First-principles data

We ran DFT (PBEsol) on VN [Fm-3m] and found that its average volume per atom is 8.4 Å3/atom. In the lab, it shows a volume of 8.79 Å³/atom (diffraction).
When Ru3ZrC [Pm-3m] is calculated with PET-OMat-S (machine-learned potential), the average volume per atom is 13.7 Å3/atom.
We ran r2SCAN meta-GGA on TiMoWSi3 [Amm2] and found that its average volume per atom is 14.3 Å3/atom.
We ran r2SCAN meta-GGA on PbSn2Si5 [Cmm2] and found that its average volume per atom is 25.6 Å3/atom.
When CrPdO2 [C2/m] (-1.5% [010] uniaxial strain) is calculated with MACE-MPA-0 (machine-learned potential), the average volume per atom is 11.9 Å3/atom.
We ran SevenNet-l3i5+D3(BJ) (machine-learned potential) on NbScPb2O6 [Amm2] and found that its average volume per atom is 14.0 Å3/atom.
We ran DFT (PBE) on ZrHf2C3 [P2/m] and found that its average volume per atom is 12.8 Å3/atom.
We ran DFT (PBE) on NiSi [F-43m] and found that its average volume per atom is 17.1 Å3/atom. In experiments on NiSi (Pnma), the volume is 12.10 Å³/atom (diffraction).
We ran SevenNet-0 (machine-learned potential) on Al2GaSc2N5 [Imm2] and found that its average volume per atom is 12.4 Å3/atom.
When SnGeO2 [Cmc21] is calculated with optB88-vdW, the average volume per atom is 17.0 Å3/atom.
When AlBN2 [P-6m2] is calculated with rev-vdW-DF2, the average volume per atom is 13.3 Å3/atom.
We ran DFT (PBE) on Nb2WHfO8 [C2/m] and found that its average volume per atom is 12.1 Å3/atom.
When NbTaCN [P3m1] is calculated with PW91, the average volume per atom is 11.0 Å3/atom.
We ran PET-OMat-S+D3(BJ) (machine-learned potential) on Al5YN6 [P-3m1] and found that its average volume per atom is 9.2 Å3/atom.
We ran DFT (PBE) on InBPAs [R3m] (at 7.5 GPa) and found that its average volume per atom is 16.7 Å3/atom.
We ran DFT (PBE) on AlGaIn2O6 [P-6m2] (+3% biaxial strain parallel to (11-20)) and found that its average volume per atom is 12.0 Å3/atom.
When AlRuBi2O6 [Pmm2] is calculated with PET-OMat-S (machine-learned potential), the average volume per atom is 12.2 Å3/atom.
When ScPdZn [Cmcm] is calculated with PET-OMat-S (machine-learned potential), the average volume per atom is 17.5 Å3/atom.
We ran PET-MAD-S 1.6 (machine-learned potential) on Ru2TaTi [P4/mmm] (-2% biaxial strain parallel to (110)) and found that its average volume per atom is 14.9 Å3/atom.
We ran r2SCAN meta-GGA on CoSO4 [Cmcm] and found that its average volume per atom is 11.1 Å3/atom. Experiment gives CoSO4 (Pnma) a volume of 11.45 Å³/atom (diffraction).
When VNa2F6 [P-3m1] is calculated with DFT (PBE), the average volume per atom is 12.8 Å3/atom.
We ran MACE-MPA-0 (machine-learned potential) on HfCo3Si4 [Pm] and found that its average volume per atom is 12.4 Å3/atom.
We ran r2SCAN meta-GGA on kyanite (Al2SiO5) [P-1] (at 1.5 GPa) and found that its average volume per atom is 9.1 Å3/atom. In experiments on Al2SiO5 (P-1) at ambient pressure, the volume is 9.19 Å³/atom (diffraction).
We ran SevenNet-l3i5 (machine-learned potential) on ZrBaS2 [R-3m] (+0.75% [1-100] uniaxial strain) and found that its average volume per atom is 23.6 Å3/atom.